Formula	Space group	Case	Method	Remark	Result	lab value
BaNiO3	P63mc	-	M06-SX	-	computed widest gap near the Fermi level 3.633 eV; computed gap between filled and empty levels 3.633 eV	-
Ca2Al2O5	#46	C-for-Al substitution (CAl) (4-fold site), on 1 of 8 sublattice sites	OFR2	doubtful	computed widest gap near the Fermi level 1.900 eV	-
InMn2GaO6	#146	-	DFT (PBEsol)	-	computed widest gap near the Fermi level 0.705 eV; computed gap between filled and empty levels 0.095 eV	-
BaCoSO	P21/m	Sr substituting for Ba, 1 in 8	r2SCANh	-	computed widest gap near the Fermi level 2.724 eV; computed gap between filled and empty levels 2.724 eV; net spin moment of the cell 0.000 μB; largest spin moment on one atom 2.418 μB	undoped BaCoSO (Cmcm): band gap 1.3 eV (single crystal, 295 K, optical conductivity from reflectance)